| crystal | symmetry | functional | bulk modulus [GPa] | measured |
|---|---|---|---|---|
| Mg3Ge2 | R-3c | DFT-r2SCAN | 59 | - |
| Ti2SnC MAX phase | P63/mmc | DFT-PBEsol | 149 | bulk modulus 152 GPa (211 MAX phase, hexagonal, powder, 300 K, high-pressure synchrotron XRD in DAC) |
| CeInNSe2 | R-3m | DFT-r2SCAN | 36 | - |
| FeF3 | Fd-3m | r2SCAN+U | 59 | FeF3 (R-3c): bulk modulus 12 GPa (powder, high-pressure energy-dispersive X-ray diffraction) |
| CaSn4Te5 | I4/m | r2SCAN+rVV10 | 46 | - |
| Heusler Co2FeGa | - | DFT-r2SCAN | 203 | - |
| Ti2TaMoC4 | P2/m | DFT-PBEsol | 309 | - |
| Ag2Cu9AuO6 | P-3m1 | r2SCAN+U | 100 | - |
| L12 LaSn3 | Pm-3m | r2SCAN+rVV10 | 62 | bulk modulus 51.5 GPa (295 K, from elastic constants of the neutron phonon dispersion) |
| GeNb9O9Cl20F | Cm | r2SCAN+D4 | 27 | - |
| Hf4CN3 | I4/mmm | DFT-r2SCAN | 272 | - |
| Li3W2N4 | P-6m2 | DFT-r2SCAN | 157 | - |